Formula	Symmetry	System	experiment	Functional	Remark	Result
K4Mg2ZrTiSi4	P-42m	-	-	DFT-r2SCAN	-	enthalpy of formation -0.20 eV/atom
Li2MnF4	Pmmn	-	-	a symmetry test for polarity (on r²SCAN+U's structure)	-	theoretical polarization switching field 0 MV/cm
CaB2C16	C2/m	-	-	DFT-r2SCAN	-	volume per atom 11.5 Å^3/atom
(100) Hf3Ge surface	P4_2/n	-	-	DFT-r2SCAN	-	surface formation energy 2.00 J m-2
Zr7B2N6	P-3m1	-	-	DFT-r2SCAN	-	bulk modulus 258 GPa
GeB2O5	C2	-	-	DFT-HSE06	-	net magnetization 0.00 μ_B/atom
Mg2GeSiAs4	I-4	-	-	r²SCAN+rVV10	-	net magnetization 0.00 μ_B/atom
TiPt8	I4/mmm	-	volume 14.96 Å³/atom (diffraction)	DFT-r2SCAN	-	volume per atom 15.2 Å^3/atom
Ba3CaMg5Bi6	P31m	wavelength: 980, thickness: 1000, diameter: 20, bias: 1, gap: G0W0, bands: hse06	-	a photodiode's simulation (drift-diffusion, with G0W0's gap, HSE06's carriers and r²SCAN's spectrum)	-	photodiode f_3dB 14.95 GHz; QE at 980 nm 87 %; bandwidth-efficiency product (BEP) 13.01 GHz; saturation current density J_sat 1853.7 A/cm²
Be3PoTe2	P3m1	-	-	DFT-HSE06	-	calculated E_g^dir 3.33 eV
CaZnNI	Pbca	-	-	DFT-HSE06	-	calculated energy gap 3.30 eV
(01-12) W2Se3S surface	R3m	-	-	r²SCAN+rVV10	may be polar	surface formation energy 1.47 J m-2
(01-12) In2Ge3SiS2 surface	P3m1	-	-	r²SCAN+rVV10	may be polar	surface formation energy 0.96 J m-2
(01-12) Cs6ZnTl6Ge6 surface	R-3m	-	-	DFT-r2SCAN	-	surface formation energy 0.18 J m-2
RhBO3	P6_3/m	-	-	DFT-r2SCAN	-	net magnetization 0.00 μ_B/atom
Ni2O3	C2/m	temperature: 300	-	r²SCAN+U	without scattering by spins	lattice thermal conductivity along the most conductive direction at 300 K (BTE, r2SCAN+U) 43.63 W/m-K; average lattice thermal conductivity of the isotopically pure crystal at 300 K (BTE, r2SCAN+U) 25.80 W/m-K; BTE-calculated LTC along the a axis at 300 K using r2SCAN+U 15.49 W/m-K; b-axis lattice thermal conductivity κ_l at T = 300 K from Boltzmann transport theory at the r²SCAN+U level 43.63 W/m-K; κ_L along c at 300 K (r2SCAN+U, phonon BTE) 11.60 W/m-K
CaMg2P2	P6_3/mmc	-	-	DD-RSH-CAM	-	offset of the lowest direct gap above the band gap calculated with DD-RSH-CAM 0.49 eV
CdGa4As4S	R3m	-	-	DFT-r2SCAN	-	volume per atom 23.2 Å^3/atom
AgCuB2Se4	P2221	-	-	DFT-HSE06	-	calculated E_g^dir 2.42 eV
Ruddlesden-Popper Ba2ZrO4	I4/mmm	-	-	r²SCAN+rVV10	-	bulk modulus 121 GPa
fluorite-type PtAl2	-	-	formation enthalpy -252 kJ/mol (quoted from the de Boer and Pretorius compilations)	DFT-r2SCAN	-	enthalpy of formation -0.97 eV/atom
(111) AgBr2 surface	P4/nmm	-	-	r²SCAN+rVV10	-	electron work function 6.22 eV
NaCl-type YTe	-	-	-	DFT-r2SCAN	-	rigidity modulus 25 GPa; Young's modulus E 66 GPa
Ca4SbBr5	I4_1/amd	-	-	r²SCAN+rVV10	-	bulk modulus 28 GPa
GaAl3	R-3m	-	-	DFT-r2SCAN	-	enthalpy of formation 0.05 eV/atom
AlCrO2(OH)2	Pm	-	-	r²SCAN+U	-	largest site-resolved magnetic moment 2.41 Bohr magnetons; J_s 0.00 T; lowest energy among non-FM spin configurations, referenced to FM -27 meV per magnetic atom
(131) LaSnBi surface	Cmcm	-	-	DFT-r2SCAN	-	electron work function 3.72 eV
BaMg(TeO3)2	Pnma	-	-	DFT-r2SCAN	-	rigidity modulus 18 GPa; Young's modulus E 44 GPa
NaMg6InO8	Fm-3m	-	-	r²SCANh	-	calculated energy gap 5.29 eV
AgNbO3	R3c	-	-	DFT-r2SCAN	-	net magnetization 0.00 μ_B/atom
ScHfInN	P-3m1	-	-	DFT-PBEsol	-	mass density 8.82 g/cm3; DOS at the Fermi level 0.54 per eV per atom
BaY2S4	Pnma	-	-	DFT-r2SCAN	-	volume per atom 25.8 Å^3/atom